tetragonal PtPd₄Cu₄ (I4/mmm), (100) facet, 8.0 Å slab; HSE06; DOS near E_F (about ±0.2 eV): 0.507 states/eV per atom
Pb2Ti4O9F2 (C2/m), neutral Pb vacancy, 34-atom cell; HISS; calculated E_gap (HOMO-LUMO): 2.713 eV
V₂AlC MAX phase (P6₃/mmc), Ag on the Al site, on 1 of 8 sublattice sites; PBEsol; substitution energy E_sub: 1.18 eV
HfPd₂Au₆, slab cut parallel to the (100) plane, about 12 Å thick, orientation given in the ordered crystal's axes, with silver in place of the outermost gold; PBEsol; DOS near E_F (about ±0.2 eV): 0.431 states/eV per atom
CaMg2Rh (Cmcm), neutral Ca vacancy, 32-atom cell; r²SCAN; average displacement of first-nearest-neighbor atoms away from the defect site: -0.026 Å; maximum host-atom displacement: 0.303 Å
t-HfO₂, (100) facet, 8.9 Å slab; PBEsol (remark: doubtful: the cell's symmetry or starting geometry may have kept it from a lower structure); valence band maximum below the vacuum level: 5.12 eV
tetragonal V₂RhGa (I4/mmm); r²SCAN; DOS near E_F (about ±0.4 eV): 0.666 states/eV per atom
monoclinic Cd₄ZnHgS₄Se₂ (Cm); r²SCAN; formation enthalpy: -0.73 eV per atom
monoclinic Bi₂Sb₄SeTe₈ (C2/m), two-dimensional crystal, 1L; SG4 (remark: doubtful: it includes the strain energy of another functional's geometry); formation enthalpy: -0.14 eV per atom
triclinic Cd₄GaP₇ (P1), dopants far apart; HSE06; lattice constant a: 7.473 Å; lattice parameter b: 7.674 Å; c-axis lattice parameter: 10.13 Å; closest separation of the Ga atom pair: 3.965 Å
orthorhombic Hf₅W (Cmmm); r²SCAN-L; formation enthalpy: 0.09 eV per atom
Pb2SO4F2 (C2/c), Se substituting for F, 1 in 8; r²SCAN (remark: doubtful: two programs disagree under PBEsol); maximum atom-resolved spin moment: 0.578 μ_B
monoclinic SrY₂F₈ (C2); HSE06; lattice constant a: 13.13 Å; lattice parameter b: 4.219 Å; c-axis lattice parameter: 5.620 Å; ρ: 4.823 g/cm³; ⟨d_NN⟩: 2.253 Å; β angle of the conventional unit cell: 112.6 deg
tetragonal Hf₂MnIr (P4/mmm); PBEsol; cell volume per atom: 16.0 Å^3/atom
NaMnCl3 (R-3), (10-11) surface, 10.8 Å film; r²SCAN; surface energy: 0.30 J m-2
Mg5Ag4Cu (P4/mmm), (101) surface, 12.6 Å film; r²SCAN; surface energy: 1.14 J m-2
ZrCl, neutral Cl vacancy in a sheet, calculated in a cell of 36 atoms; SOGGA (remark: doubtful); WF: 4.38 eV
monoclinic W₂P₃ (C2/m); PBEsol; lowest zone-center optical phonon frequency (negative if imaginary): 121.2 1/cm
tetragonal WOI₃ (P4₂/mnm); r²SCAN; DOS near E_F (about ±0.4 eV): 0.579 states/eV per atom
hexagonal HfTe₂ (P6₃mc), Ta on the Hf site, on 1 of 8 sublattice sites; rVV10 (remark: doubtful); substitution energy E_sub: 1.69 eV
huanzalaite (MgWO₄), Si on the W site, on 1 of 4 sublattice sites; r²SCAN; total magnetic moment per cell: 2 μ_B; maximum atom-resolved spin moment: 0.627 μ_B
In3Ga4P5As2 (Cm), neutral F interstitial, 42-atom cell; PBEsol (remark: doubtful: it relaxed to a cell whose proportions differ from the given one's by over 8%); total magnetic moment per cell: 0.227 μ_B; maximum atom-resolved spin moment: 0.028 μ_B
CuF3, O substituting for F in a sheet, 1 in 24; HSE06 (remark: doubtful); valence band maximum below the vacuum level: 11.35 eV
orthorhombic TiCoSn (Pnma); r²SCAN+rVV10; cell volume per atom: 16.7 Å^3/atom [measured: TiCoSn (F-43m): volume = 18.08 Å³/atom (diffraction)]